Simulation summary

crystal & symmetry & experiment & theory & volume [A^3/atom] \\
\hline
MnFeB2 & Pmc21 & - & r²SCAN & 8.3 \\
CsEr2Cu3Se5 & Cmcm & volume = 23.57 Å³/atom (diffraction) & HSEsol & 22.7 \\
Ti3PbN & Cmcm & - & r²SCAN & 15.5 \\
Ba3NiTa2O9 & P-3m1 & volume = 13.53 Å³/atom (diffraction) & r2SCAN+U & 13.6 \\
base-centered orthorhombic (BCO) TiNi & - & TiNi (P21/m): volume = 13.64 Å³/atom (diffraction) & r²SCAN & 13.5 \\
V3Mo2Ru & Cmmm & - & r²SCAN & 14.0 \\
InGeSe3 & P-31m & - & r²SCAN & 26.9 \\
LiSn2Te3 & Immm & - & r2SCAN+rVV10 & 28.8 \\
NaFe2Si2 & I4/mmm & - & r²SCAN & 14.7 \\
WC-type HfS & - & - & GGA-PBEsol & 16.6 \\
MnNi2As & Fm-3m & - & r²SCAN & 12.3 \\
CaTi2O4 & Cmcm & volume = 10.87 Å³/atom (diffraction) & r2SCAN+rVV10 & 10.6 \\